{"compound": "orthorhombic tantalum silicide (Ta₃Si₅)", "space_group": "Pmmm", "method": "optB86b-vdW", "remark": "doubtful: it includes the strain energy of another functional's geometry", "formation energy [eV/atom]": -0.22}
{"compound": "rhombohedral lutetium scandium oxide (LuScO₃)", "space_group": "R3m", "method": "WC", "mean electron effective mass [m_e]": 0.90}
{"compound": "trigonal zirconium telluride (ZrTe₂)", "space_group": "P3̄m1", "method": "r²SCAN+D3(BJ)", "volume [Å³/atom]": 30.8}
{"compound": "trigonal InGa₃SeS₃", "space_group": "P3m1", "system": "(0001) in-plane biaxial strain of +1.6%", "method": "PET-OMAD-S+D3(BJ) (machine-learned potential)", "volume [Å³/atom]": 22.5}
{"compound": "hexagonal WMoS₂Te₂", "space_group": "P6̄m2", "method": "PBE+D3(BJ)", "formation energy [eV/atom]": -0.55}
{"compound": "TiS", "space_group": "P63/mmc", "system": "+0.75% biaxial strain in the (0001) plane", "method": "DFT-LDA", "calculated band gap [eV]": 0.00}
{"compound": "Sn₂Pt₂S₄Te₃Se", "system": "two-dimensional structure", "method": "HSEsol", "remark": "doubtful: the gap is so narrow that the bands may be crossed or inverted", "calculated band gap [eV]": 0.07}
{"compound": "orthorhombic lead hafnium titanium oxide (Pb₃HfTi₂O₉)", "space_group": "Cmmm", "system": "3 GPa", "method": "CHGNet 0.3.0 (machine-learned potential)", "volume [Å³/atom]": 13.0}
{"compound": "21R-SiC", "space_group": "R3m", "system": "+0.75% uniaxial strain along [0001]", "method": "GFN1-xTB (tight binding)", "mean electron effective mass [m_e]": 0.58, "measured": "unstrained SiC (alpha, wurtzite, P63mc): electron mass 0.6 m_e (300 K)"}
{"compound": "tetragonal calcium titanium oxide (CaTiO₃)", "space_group": "P4mm", "method": "HSE", "calculated smallest direct gap [eV]": 4.527, "measured": "CaTiO3 (orthorhombic perovskite, Pnma): smallest direct gap 3.5 eV (Gamma-Gamma, approximate)"}
{"compound": "Al₄TeSe₂S", "system": "two-dimensional structure", "method": "PBE+D3(BJ)", "remark": "doubtful", "electron affinity [eV]": 3.78}
{"compound": "wurtzite GaN", "space_group": "P63mc", "system": "+0.8% biaxial strain in the (11-20) plane", "method": "GGA-PBEsol", "volume [Å³/atom]": 11.5, "measured": "unstrained GaN (P63mc): volume 11.52 Å³/atom (diffraction)"}
{"compound": "ScTiInC", "space_group": "P-6m2", "method": "GGA-PBEsol", "density of states within about 0.2 eV of the Fermi level [states/eV per atom]": 0.622}
{"compound": "CdHg4S5", "space_group": "R3m", "system": "-0.8% biaxial strain in the (0001) plane", "method": "SevenNet-l3i5 (machine-learned potential)", "energy relative to the unstrained cell [meV/atom]": 0.851, "mean in-plane stress, positive in tension [GPa]": -0.636}
{"compound": "hexagonal molybdenum niobium sulfide (MoNbS₄)", "space_group": "P6̄m2", "method": "DFT-LDA", "density of states within about 0.2 eV of the Fermi level [states/eV per atom]": 0.454, "shear modulus (Hill average) [GPa]": 38.63, "Young's modulus (Hill average) [GPa]": 96.75, "elastic constant C11 [GPa]": 215.7, "elastic constant C12 [GPa]": 66.21, "elastic constant C13 [GPa]": 11.96}
{"compound": "monoclinic Sc₂GeSiO₇", "space_group": "Cm", "system": "in the Y₂GeSiO₇ lattice", "method": "GGA-PBEsol", "lowest optical phonon at the zone centre (negative if imaginary) [cm⁻¹]": 104.1, "mean electronic relative permittivity": 3.809, "long-wavelength refractive index (mean over directions)": 1.952}